{"compound": "Cu3Mn2TaO6", "space_group": "C2/m", "method": "r²SCAN+U+rVV10", "calculated E_g (direct) [eV]": 1.69, "calculated band-gap energy (incl. SOC) [eV]": 1.68}
{"compound": "Cu2Ga2Si3P4Se4", "space_group": "P-4", "method": "HSE06 hybrid DFT", "calculated E_g (direct) [eV]": 1.91, "density ρ [g/cm^3]": 4.27}
{"compound": "Li2Te2O5", "space_group": "Pbcn", "method": "HSE06 hybrid DFT", "calculated E_g (direct) [eV]": 4.37}
{"compound": "ordered Ba0.5Sr0.5TiO3", "space_group": "P4/mmm", "method": "HSE06 hybrid DFT", "calculated E_g (direct) [eV]": 3.52, "calculated band-gap energy (incl. SOC) [eV]": 3.29, "density ρ [g/cm^3]": 5.68, "ΔE vs. competing phases [meV atom⁻¹]": 6, "lab value": "Ba0.5Sr0.5TiO3 (alloy, Pm-3m): smallest direct gap = 3.96 eV (film, optical transmittance), band gap = 3.46 eV (film, optical absorption edge)"}
{"compound": "Cu6TeS2", "space_group": "P1", "method": "r²SCAN+rVV10", "calculated E_g (direct) [eV]": 0.48}
{"compound": "zinc-blende MgSe", "space_group": "F-43m", "method": "HSE06 hybrid DFT", "calculated E_g (direct) [eV]": 3.64, "calculated band-gap energy (incl. SOC) [eV]": 3.50, "lab value": "band gap = 4.05 eV (zinc blende, 300 K)"}
{"compound": "BaPbTi2O6", "space_group": "I4mm", "method": "HSEsol", "calculated E_g (direct) [eV]": 3.62, "calculated band-gap energy (incl. SOC) [eV]": 3.10, "density ρ [g/cm^3]": 7.16, "ΔE vs. competing phases [meV atom⁻¹]": 4}
{"compound": "HfTaN3", "space_group": "Ibca", "method": "HSE06 hybrid DFT", "calculated E_g (direct) [eV]": 1.68}
{"compound": "TaMo2O8", "space_group": "Cm", "method": "r²SCAN+U+rVV10", "calculated E_g (direct) [eV]": 1.62}
{"compound": "Tl2ReTc3O16", "space_group": "P-1", "method": "HSE06 hybrid DFT", "calculated E_g (direct) [eV]": 2.91, "calculated band-gap energy (incl. SOC) [eV]": 2.90}
{"compound": "Ru2ZrGe", "space_group": "Fm-3m", "method": "HSE06 hybrid DFT", "calculated E_g (direct) [eV]": 0.72, "calculated band-gap energy (incl. SOC) [eV]": 0.62, "density ρ [g/cm^3]": 10.11, "ΔE vs. competing phases [meV atom⁻¹]": -147}
{"compound": "Ba4Sr2C9", "space_group": "C2/m", "method": "HSE06 hybrid DFT", "calculated E_g (direct) [eV]": 0.87, "calculated band-gap energy (incl. SOC) [eV]": 0.87}
{"compound": "MgZnAl2GeTe3", "space_group": "Pc", "method": "HSE06 hybrid DFT", "calculated E_g (direct) [eV]": 1.53, "density ρ [g/cm^3]": 4.25, "ΔE vs. competing phases [meV atom⁻¹]": 74}
{"compound": "ScAl2N3", "space_group": "Immm", "method": "HSE06 hybrid DFT", "calculated E_g (direct) [eV]": 3.50}
{"compound": "Li2BeGeS4", "space_group": "Pmn21", "method": "HSEsol", "calculated E_g (direct) [eV]": 3.15, "density ρ [g/cm^3]": 2.59, "ΔE vs. competing phases [meV atom⁻¹]": 22}
{"compound": "AgGaSi3H2Br2Cl", "space_group": "P-1", "method": "HSE06 hybrid DFT", "calculated E_g (direct) [eV]": 2.96}
{"compound": "monoclinic Ga2O3", "method": "HSE06 hybrid DFT", "calculated E_g (direct) [eV]": 4.17, "density ρ [g/cm^3]": 5.91, "ΔE vs. competing phases [meV atom⁻¹]": -315, "lab value": "smallest direct gap = 4.9 eV (β, ARPES), density = 5.94 g/cm³ (β)"}
{"compound": "ReAlGe", "space_group": "I4mm", "method": "r2SCAN meta-GGA", "calculated E_g (direct) [eV]": 0.81}
{"compound": "RuSO4", "space_group": "Cmcm", "method": "HSE06 hybrid DFT", "calculated E_g (direct) [eV]": 2.76}
{"compound": "CsAgGeF6", "space_group": "F-43m", "method": "HSE06 hybrid DFT", "calculated E_g (direct) [eV]": 5.01, "calculated band-gap energy (incl. SOC) [eV]": 4.92, "density ρ [g/cm^3]": 4.25, "ΔE vs. competing phases [meV atom⁻¹]": 34}
{"compound": "KAc2GaSe5", "space_group": "I4/mcm", "method": "HSE06 hybrid DFT", "calculated E_g (direct) [eV]": 1.70, "density ρ [g/cm^3]": 5.95}
{"compound": "Sr7Sn23Sb2O32", "space_group": "P1", "system": "non-spin-polarized", "method": "HSE06 hybrid DFT", "calculated E_g (direct) [eV]": 1.13, "density ρ [g/cm^3]": 5.62}
{"compound": "CrTi3O8", "space_group": "Cmmm", "method": "HSE06 hybrid DFT", "calculated E_g (direct) [eV]": 1.87, "density ρ [g/cm^3]": 4.46, "ΔE vs. competing phases [meV atom⁻¹]": 68}
{"compound": "RaZn7Sc16O32", "space_group": "Cm", "method": "r²SCANh", "calculated E_g (direct) [eV]": 4.86, "density ρ [g/cm^3]": 4.64, "ΔE vs. competing phases [meV atom⁻¹]": 70}